Calculated properties

Formula; Symmetry; System; lab value; Functional; Remark; Result
RbAsTe2; R3m; -; -; r2SCAN meta-GGA; -; harmonic average of the effective mass of holes over crystal directions 0.941 m_0
RbSrBi; No. 129; -; -; HSE06 hybrid DFT; -; calculated band gap 1.18 eV
La2AsTe; No. 166; -; -; HSE06 hybrid DFT; -; "electronic DOS in a window of about ±0.2 eV centered on the Fermi energy 0.365 states/eV per atom; avg. Fermi velocity v_F 6.437 10⁵ m/s"
LaGa6Zn; P4/mmm; -; -; DFT (PBEsol); -; room-temperature resistivity 15.5 μΩ-cm
AlNbO4; I-4m2; +1% biaxial strain in the (001) plane; -; DFT (PBEsol); -; calculated lowest direct bandgap 1.929 eV
SrZnCdF6; No. 149; -1% isotropic strain within the (0001) plane; -; r2SCAN meta-GGA; -; average volume per atom 15.3 A^3/atom
Na5LiO6; Cm; -; -; r2SCAN meta-GGA; -; "one-third of the trace of the high-frequency dielectric tensor 2.357; zero-frequency electronic refractive index (directional average) 1.535"
Fr2MoCuI6; No. 225; 1.5 GPa; -; PBEsol+U; "not the ground state; doubtful: the gap is so narrow that the bands may be crossed or inverted"; calculated band gap 0.04 eV
H4NI; No. 129; -; -; HSE06+D3; -; calculated lowest direct bandgap 4.798 eV
SrRuO3; I4/mcm; -; SrRuO3 (Pnma): volume 12.08 Å³/atom (diffraction); MACE-MPA-0 (machine-learned potential); -; average volume per atom 12.5 A^3/atom
MnCo2Sn; No. 225; -3% isotropic strain within the (001) plane; unstrained MnCo2Sn (L2_1, Fm-3m): ordered moment 3.6 μB (for Mn); r2SCAN meta-GGA; -; "electronic DOS in a window of about ±0.2 eV centered on the Fermi energy 0.395 states/eV per atom; avg. Fermi velocity v_F 5.117 10⁵ m/s; spin polarization around the Fermi energy 29.12 %; largest atomic spin magnetic moment 3.413 Bohr magnetons; strain energy 17.76 meV/atom; direction-averaged in-plane stress σ_ip (positive for tension) -7.399 GPa"
PdAuIn2; No. 123; 15 GPa; -; r2SCAN meta-GGA; without LO-TO splitting; highest optical phonon frequency at Γ 184 cm-1
CsKSe; R-3m; -; -; HSE06 hybrid DFT; -; calculated band gap 2.76 eV
FeCu2Sn4; No. 139; -; -; DFT (PBEsol); without LO-TO splitting; highest optical phonon frequency at Γ 183 cm-1
CaY2Ag2Au; No. 107; -; -; r²SCAN+SOC; -; electronic DOS in a window of about ±0.4 eV centered on the Fermi energy 0.610 states/eV per atom
Ba2Y2O5; No. 12; -1.5% [100] uniaxial strain; -; r2SCAN meta-GGA; without LO-TO splitting; highest optical phonon frequency at Γ 516 cm-1